Computed values

Crystal, Symmetry, System, experiment, Theory, Remark, Result
Mo₂W₂RuTa, No. 139, -, -, HSEsol, -, density of states within about 0.4 eV of the Fermi energy 0.718 states/eV per atom
MoMgSe₄, No. 13, -, -, TASK, -, density of states within about 0.4 eV of the Fermi energy 0.276 states/eV per atom
C₅₀H₄₈N₆S₂, No. 2, -, -, rVV10, -, bulk modulus K 11 GPa
Ca2ZnO3, P-3m1, -, -, DFT (LDA), -, hole eff. mass (directional harmonic avg.) 0.888 m0
AuUSb₂, No. 129, +1% biaxial strain in the (001) plane, "unstrained AuUSb2 (P4/nmm): saturation moment per atom = 0.2 μB (1.9 K, spontaneous magnetization)", DFT-HSE06, -, net magnetization 0.00 μB/atom
Co₂Fe₃Mn, No. 6, -, -, MEAM (force field), -, softest optical mode frequency at q = 0 (negative if unstable) 40.22 1/cm
IrCo₃Mo₁₂, No. 202, -, -, DFT-PBEsol, -, density of states within about 0.4 eV of the Fermi energy 1.109 states/eV per atom; spin polarization near EF -13.68 %; maximum site-projected spin moment 0.969 μB
Mg2PtPd3, Cmmm, -, -, DFT-PBEsol, -, formation energy -0.57 eV per atom
double perovskite NbLa₂LiO₆, -, -, -, DFT-HSE06, -, formation energy -3.23 eV per atom
ordered Rb₂MgSn₀.₅Si₀.₅, No. 38, -, -, PBEsol+D3(BJ), doubtful: the gap is so narrow that the bands may be inverted, average electron effective mass 0.11 m0
Cu₂Au₃, No. 166, -, -, DFT-PBEsol, -, c33 214.0 GPa; c44 24.10 GPa; polycrystalline Poisson's ratio ν (Hill average) 0.415; isotropic aggregate VP 3.624 km s⁻¹; isotropic aggregate VS 1.379 km s⁻¹; θD from elastic constants 188.6 K
LaIrGaSi, Cmcm, -, -, DFT-r2SCAN, -, formation energy -0.95 eV per atom
Sn₃SeTe₂, No. 139, at 2 GPa, -, DFT-r2SCAN, -, atomic volume 29.5 A^3/atom
Rb2KAs, P63/mmc, "+1% biaxial strain in the (0001) plane, other dimensions held", -, DFT-PBEsol, -, calculated band gap Eg 0.00 eV
TiFeAs, No. 189, -, -, rSCAN, doubtful: it relaxed to a cell whose proportions differ from the given one's by over 8%, atomic volume 15.1 A^3/atom
Pd₇Hf, No. 225, at 6 GPa, -, OFR2, -, calculated band gap Eg 0.00 eV
USn, R-3m, -, -, DFT-r2SCAN, -, net magnetization 1.18 μB/atom
NaSeO₄, No. 2, -, -, DFT-r2SCAN, -, atomic volume 14.1 A^3/atom
In₄CuAg, No. 12, -, -, mBEEF, -, calculated band gap Eg 0.00 eV
In₅AgLa, No. 123, -, -, DFT-HSE06, -, c33 90.47 GPa; c44 16.07 GPa; polycrystalline Poisson's ratio ν (Hill average) 0.316; isotropic aggregate VP 3.335 km s⁻¹; isotropic aggregate VS 1.731 km s⁻¹; θD from elastic constants 194.7 K
Co3Sb, Pm-3m, -, -, DFT-HSE06, -, atomic volume 11.9 A^3/atom
SnLi₂MgS₄, No. 121, -, -, DFT-r2SCAN, -, crystallographic density Dx 2.694 g/cm3; nearest-neighbor distance averaged over all atoms 2.416 Å; length of lattice vector a 5.563 Å; unit cell dimension c 11.36 Å; mean bond length between the Li site and its 4 nearest neighbours 2.420 Å
ZnPd₂Co, No. 99, +0.75% biaxial strain in the (001) plane, -, DFT-r2SCAN, -, average of the two in-plane principal stresses (tension taken as positive) 1.113 GPa
RhLi₃O₄, No. 139, -, -, DFT-PBEsol, -, density of states within about 0.2 eV of the Fermi energy 0.560 states/eV per atom; spin polarization near EF 77.32 %; maximum site-projected spin moment 0.750 μB